First-principles data

AgAu3Sn (P213) | r²SCAN | density: 14.03 g/cm³ | energy above competing phases: 146 meV/atom | cohesive energy: 3.23 eV/atom | states at Fermi level: 0.26 per eV per atom
BaMgMo2O8 (No. 15) | HSE06 | calculated band gap: 5.8 eV
Li2CaGe (No. 225) | r²SCAN | density: 2.94 g/cm³ | energy above competing phases: 29 meV/atom | cohesive energy: 2.77 eV/atom
β-GaO(OH) (No. 31) | r²SCAN | volume: 8 Å³/atom; vs experiment: GaO(OH) (Pnma): volume 8.21 Å³/atom (303 K, diffraction)
NaHgAs (No. 194) | r2SCAN+rVV10 | density: 6.85 g/cm³ | energy above competing phases: 23 meV/atom | cohesive energy: 1.96 eV/atom | states at Fermi level: 0.04 per eV per atom
argutite (GeO2) | derived from r2SCAN and from AFQMC on cohesion (with the RPA's size correction) | cohesive energy by AFQMC per volume: 0.545 eV/Å³
Li3AsSe4 (I-42m) | r²SCAN | volume: 24 Å³/atom
FeCo3CuAl3 (No. 166) | r²SCAN | density: 6.66 g/cm³ | energy above competing phases: 51 meV/atom | cohesive energy: 4.55 eV/atom | states at Fermi level: 0.37 per eV per atom